DFT results

Calculations on CrN₅Ti₃V in R3m, rhombohedral with HSEsol (remark: doubtful) yield a volume of 9 Å³/atom.

With PBEsol, we obtain for FeGe₄La₂Pd in Amm2, orthorhombic (spins alternating (100) planes) a volume of 20 Å³/atom.

With r²SCAN, we obtain for Ba5Sb2OS in P4/mmm a volume of 37 Å³/atom.

Calculations on ScTiGeN in P-3m1 with PET-MAD-S 1.6 (machine-learned potential) yield a volume of 14 Å³/atom.

With MS0, we obtain for LiAlSiS4 in I-4 a volume of 21 Å³/atom.

Calculations on Bi₃CuO₆ in P2/m, monoclinic with r²SCAN yield a volume of 15 Å³/atom.

Calculations on C₁₄H₁₆N₂O₆ in P-1, triclinic with r2SCAN+D3(BJ) yield a volume of 9 Å³/atom. Experimentally, it has a volume of 9.51 Å³/atom (298 K, diffraction).

With r²SCAN, we obtain for Al₂CSc₄SiZr₂ in I4/mmm, tetragonal (-2.4% uniaxial strain along [100]) a volume of 21 Å³/atom.